r2SCAN meta-GGA gives Cs2SeCl4Br2 (I4/mmm, #139) (+1.5% isotropic strain within the (001) plane) a volume of 33.3 Å³/atom.

DFT (PBEsol) predicts that Nb2W2RuC5 (P3m1, #156) has a volume of 10.5 Å³/atom.

r2SCAN+D3(BJ)-ATM predicts that CsRbHgGeSe4 (I222, #23) has a volume of 31.0 Å³/atom.

DFT (PBEsol) gives La2AgSi (Fm-3m, #225) a volume of 25.4 Å³/atom.

r2SCAN meta-GGA predicts that ordered KI0.5Br1.5 (C2/m, #12) has a volume of 40.8 Å³/atom.

EAM (force field) predicts that Co3Ag2Al (C2/m, #12) has a volume of 14.2 Å³/atom.

DFT-LDA gives SrSiO3 (Pm-3m, #221) a volume of 9.5 Å³/atom. As measured, SrSiO3 (C2/c) has a volume of 14.87 Å³/atom (293 K, diffraction).

sX-LDA gives Bi3Tl3Se2STe3 (Cm, #8) a volume of 30.7 Å³/atom.